Simulation summary

Experiment gives LaCo5 (P6/mmm) a = 5.105, c = 3.966 Å and a density of 8.03 g/cm³ (approximate). CaCu5-type LaCo5 (space group P6/mmm, hexagonal) was studied in DFT (PBEsol), where its cell length a equals 4.926 angstrom, its lattice constant c equals 3.925 angstrom, its volumetric mass density equals 8.728 g/cm^3 and its mean nearest-neighbour distance equals 2.494 angstrom. Experimentally, AgSe2NbO7 (Cmcm) has a = 10.813, b = 7.792, c = 7.363 Å (293 K, diffraction, on the paper's own axes). AgSe2NbO7 (space group Cmcm, orthorhombic) was studied in r²SCAN+D3(BJ), where its cell length a equals 10.69 angstrom, its b-axis lattice constant equals 7.765 angstrom, its lattice constant c equals 7.291 angstrom, its volumetric mass density equals 5.165 g/cm^3 and its mean nearest-neighbour distance equals 1.817 angstrom.